Calculated properties

With SOGGA, we obtain for ZnInGaSe3Te (P1) (remark: doubtful) a relative permittivity ε_r (electronic contribution, averaged over directions) of 8.386 and a static refractive index n(0) averaged over directions of 2.896.
Calculations on Cs1 Ge1 I6 Sb1 (P312) (in the unit cell of TlGeSbI₆) with DFT-PBEsol yield a relative permittivity ε_r (electronic contribution, averaged over directions) of 5.917 and a static refractive index n(0) averaged over directions of 2.432.
With DFT-r2SCAN, we obtain for K4Na3AgO4 (I-42m) a relative permittivity ε_r (electronic contribution, averaged over directions) of 3.325, a static refractive index n(0) averaged over directions of 1.824 and a birefringence (n_e − n_o) of 0.012.
With DFT-PBEsol, we obtain for In2 P4 Sn1 Zn1 (I4̄2m) (remark: doubtful) a relative permittivity ε_r (electronic contribution, averaged over directions) of 12.09 and a static refractive index n(0) averaged over directions of 3.477.
Calculations on Al2 Hf1 Mg1 O6 (R3) with EV93 yield a relative permittivity ε_r (electronic contribution, averaged over directions) of 3.596, a static refractive index n(0) averaged over directions of 1.896 and a birefringence (n_e − n_o) of -0.046.
With DFT-PBEsol, we obtain for F1 Se1 Y1 (Pnma) a relative permittivity ε_r (electronic contribution, averaged over directions) of 5.276 and a static refractive index n(0) averaged over directions of 2.297.
With DFT-r2SCAN, we obtain for NaLiLaScTe4 (P2/m) (remark: doubtful) a relative permittivity ε_r (electronic contribution, averaged over directions) of 7.522 and a static refractive index n(0) averaged over directions of 2.743.
Experiment gives unstrained Ge3N4 (Fd-3m) a refractive index of 2.4 (Brillouin scattering combined with laser ultrasonics). Calculations on β-Ge₃N₄ (shear strain of +1.2% between the [11̄00] and [112̄0] directions) with EV93 yield a relative permittivity ε_r (electronic contribution, averaged over directions) of 4.791 and a static refractive index n(0) averaged over directions of 2.189.
With DFT-r2SCAN, we obtain for Br2 O2 Pb2 Sr1 (C2/m) a relative permittivity ε_r (electronic contribution, averaged over directions) of 4.256 and a static refractive index n(0) averaged over directions of 2.063.
Calculations on As1 P1 Si1 Sr1 (I2₁2₁2₁) with DFT (LDA) (remark: doubtful) yield a relative permittivity ε_r (electronic contribution, averaged over directions) of 10.54 and a static refractive index n(0) averaged over directions of 3.247.
With DFT-PBEsol, we obtain for Ag1 Al2 Cu1 S2 Te2 (C2) (remark: doubtful) a relative permittivity ε_r (electronic contribution, averaged over directions) of 8.387 and a static refractive index n(0) averaged over directions of 2.896.
With HLE16, we obtain for Cs2O8IBr (I-4m2) (+1% biaxial strain in the (001) plane) a relative permittivity ε_r (electronic contribution, averaged over directions) of 2.151, a static refractive index n(0) averaged over directions of 1.467 and a birefringence (n_e − n_o) of -0.007.
In the lab, I1 O3 Tl1 (phase not stated) shows a refractive index of 2.04 (at 532 nm, in the basal plane, 298 K). With DFT-PBEsol, we obtain for I1 O3 Tl1 (R3m) a relative permittivity ε_r (electronic contribution, averaged over directions) of 5.132, a static refractive index n(0) averaged over directions of 2.265 and a birefringence (n_e − n_o) of -0.187.
Calculations on O9 Sc4 Sr3 (R3) with SOGGA yield a relative permittivity ε_r (electronic contribution, averaged over directions) of 4.435, a static refractive index n(0) averaged over directions of 2.106 and a birefringence (n_e − n_o) of 0.054.
With DFT-PBEsol, we obtain for cubic perovskite RbTaO₃ a relative permittivity ε_r (electronic contribution, averaged over directions) of 5.731, a static refractive index n(0) averaged over directions of 2.394 and a birefringence (n_e − n_o) of 0.000.
Calculations on BaZrN2 (P4/nmm) (at 16 GPa) with BLYP (remark: doubtful) yield a relative permittivity ε_r (electronic contribution, averaged over directions) of 7.633 and a static refractive index n(0) averaged over directions of 2.763.
With DFT-PBEsol, we obtain for Hg1 Mg2 Te4 Zn1 (P3m1) (remark: doubtful: two programs disagree under PBEsol) a relative permittivity ε_r (electronic contribution, averaged over directions) of 8.276 and a static refractive index n(0) averaged over directions of 2.877.
Calculations on Be2 S4 Se1 Zn3 (I4̄m2) with r2SCAN+D3(BJ)-ATM yield a relative permittivity ε_r (electronic contribution, averaged over directions) of 5.372, a static refractive index n(0) averaged over directions of 2.318 and a birefringence (n_e − n_o) of 0.017.
Calculations on delafossite AgAlO2 (R-3m) with BLYP yield a relative permittivity ε_r (electronic contribution, averaged over directions) of 5.615, a static refractive index n(0) averaged over directions of 2.370 and a birefringence (n_e − n_o) of -0.106.
Calculations on KNa2TlBr3Cl (Pm) with DFT-PBEsol yield a relative permittivity ε_r (electronic contribution, averaged over directions) of 3.285 and a static refractive index n(0) averaged over directions of 1.812.
With DFT-PBEsol, we obtain for Fr2Li3I4Br (C2/m) a relative permittivity ε_r (electronic contribution, averaged over directions) of 3.449 and a static refractive index n(0) averaged over directions of 1.857.
Calculations on Ba1 Ca2 O6 Sr3 (C2/m) with r2SCAN+D3(BJ) yield a relative permittivity ε_r (electronic contribution, averaged over directions) of 3.616 and a static refractive index n(0) averaged over directions of 1.901.
With DFT-PBEsol, we obtain for Ba8 Ge1 O16 Si3 (Pm) a relative permittivity ε_r (electronic contribution, averaged over directions) of 3.694 and a static refractive index n(0) averaged over directions of 1.922.
With r2SCAN+D3(BJ), we obtain for Y4S4TeSe (C2/m) a relative permittivity ε_r (electronic contribution, averaged over directions) of 5.926 and a static refractive index n(0) averaged over directions of 2.434.
Calculations on Ca1 S4 W1 (I4₁/a) with DFT-r2SCAN (remark: doubtful) yield a relative permittivity ε_r (electronic contribution, averaged over directions) of 6.252 and a static refractive index n(0) averaged over directions of 2.500.
Experiment gives V2O5 (Pmmn) an electronic permittivity of 4 and a refractive index of 2.42. With HLE16, we obtain for B-V2O5 (C2/c) a relative permittivity ε_r (electronic contribution, averaged over directions) of 8.967 and a static refractive index n(0) averaged over directions of 2.995.
With DFT-r2SCAN, we obtain for C4 Si3 Zr1 (P4̄m2) (remark: doubtful) a relative permittivity ε_r (electronic contribution, averaged over directions) of 9.351 and a static refractive index n(0) averaged over directions of 3.058.
Calculations on Be1 S5 Zn4 (I4̄m2) ((001) in-plane biaxial strain of +1.2%) with r2SCAN+D3(BJ) yield a relative permittivity ε_r (electronic contribution, averaged over directions) of 5.334, a static refractive index n(0) averaged over directions of 2.309 and a birefringence (n_e − n_o) of -0.006.
With DFT (LDA), we obtain for I1 O6 Sr1 Tl1 (P312) a relative permittivity ε_r (electronic contribution, averaged over directions) of 3.824 and a static refractive index n(0) averaged over directions of 1.956.
With EV93, we obtain for Cs1 O8 S2 Y1 (P3̄m1) (in the unit cell of CsScS₂O₈) a relative permittivity ε_r (electronic contribution, averaged over directions) of 2.439, a static refractive index n(0) averaged over directions of 1.562 and a birefringence (n_e − n_o) of 0.000.
With DFT-r2SCAN, we obtain for Al1 As1 B1 Ga1 In1 N3 (P1) (remark: doubtful) a relative permittivity ε_r (electronic contribution, averaged over directions) of 8.541 and a static refractive index n(0) averaged over directions of 2.922.
With DFT-PBEsol, we obtain for Sr6SeSTe4 (C2/m) a relative permittivity ε_r (electronic contribution, averaged over directions) of 5.950 and a static refractive index n(0) averaged over directions of 2.439.